Computed values

Within DFT-LDA, a sheet of SnZnSSe in R3m (1 layer) (remark: doubtful) is found to have an electron affinity of 3.96 eV.
Within DFT (PBE), Ti substituting for Hf in a sheet of HfSe2 (1 in 12) is found to have an electron affinity of 5.07 eV.
Within DFT (PBE), a (001)-oriented baddeleyite-type NbNO surface (5.1 Å film) is found to have an electron affinity of 4.86 eV.
Within DFT-LDA, a (100)-oriented potassium tetrafluorogallate surface in I-4m2, #119 (3.7 Å film) is found to have an electron affinity of 3.91 eV.
Within DFT-LDA, the (100) facet of stishovite (silicon dioxide) in P42/mnm, #136 (18.9 Å film) is found to have an electron affinity of 4.16 eV. In experiments on SiO2 (phase not stated), the electron affinity is 0.9 eV.
Within DFT (PBEsol), the (110) surface of gamma-CuI in F-43m (8.4 Å film) is found to have an electron affinity of 2.99 eV. As measured, CuI (F-43m) has an electron affinity of 3 eV.
Within PBE+D3, a (010)-oriented BaSeS surface in Cc, #9 (4.8 Å film) is found to have an electron affinity of 3.55 eV.
a (0001)-oriented alpha-quartz germanium oxide surface in P3121, #152 (7.5 Å film) was studied in DFT-LDA, where its electron affinity equals 5.61 eV.
Within DFT-LDA, a sheet of SnPtS4 is found to have an electron affinity of 5.05 eV.
a (11-20)-oriented ordered GaP0.5As0.5 surface in P3m1, #156 (5.9 Å film) was studied in DFT (PBE), where its electron affinity equals 4.53 eV.
a (100)-oriented yttrium orthoniobate surface in P21, #4 (5.2 Å film) was studied in PBE0@PBE, where its electron affinity equals 3.09 eV.
Within DFT (PBEsol), the (001) surface of MgZr2O5 in Cmcm (10.4 Å film) is found to have an electron affinity of 1.60 eV.
a (110)-oriented HfGeTe4 surface in Cmc21, #36 (11.5 Å film) was studied in DFT (PBE), where its electron affinity equals 4.10 eV.
Within DFT (PBE), a (100)-oriented Si2CN4 surface in Aea2, #41 (13.8 Å film) is found to have an electron affinity of 2.84 eV.
The (100) surface of SnGeSi in C2/m (6.2 Å film, hydrogen-capped) was studied in DFT (PBEsol), where its electron affinity equals 3.82 eV.
Within DFT (PBE), a (11-20)-oriented lanthanum yttriate surface in P-3m1, #164 (3.8 Å film) is found to have an electron affinity of 0.83 eV.
A freestanding sheet of 2H-molybdenum(IV) telluride (3 layers) was studied in HSE06@PBE, where its electron affinity equals 3.62 eV. As measured, MoTe2 (P63/mmc) has an electron affinity of 4.14 eV (film, 5.6 nm, UPS valence edge combined with the Tauc gap).
a (010)-oriented orthorhombic zinc germanium dinitride surface in Pna21, #33 (16.0 Å film) was studied in DFT (PBEsol), where its electron affinity equals 4.38 eV.
The (11-20) surface of α-GeTe in R3m (6.3 Å film) was studied in PW91, where its electron affinity equals 4.37 eV. In experiments on GeTe (R3m), the electron affinity is 4.2 eV (2e+20 carriers per cm³, from Al-Al2O3-GeTe junction, tunnelling).
A freestanding sheet of ordered AlTe0.5Se0.5 was studied in rSCAN (remark: doubtful), where its electron affinity equals 3.61 eV.
Within PBE+D3(BJ), a sheet of 2H-SnS2 in P-3m1 (4 layers) is found to have an electron affinity of 5.20 eV. When SnS2 (P-3m1) is measured, the electron affinity is 4.24 eV.
Within DFT (PBE), a freestanding sheet of gallium monosulfide is found to have an electron affinity of 3.70 eV.
Within DFT (PBEsol), a (11-20)-oriented Sn2CGe surface in R3m, #160 (3.9 Å film) is found to have an electron affinity of 4.09 eV.
a (11-20)-oriented AlBN2 surface in P3m1, #156 (5.7 Å film) was studied in PBEsol+D3(BJ), where its electron affinity equals 2.71 eV.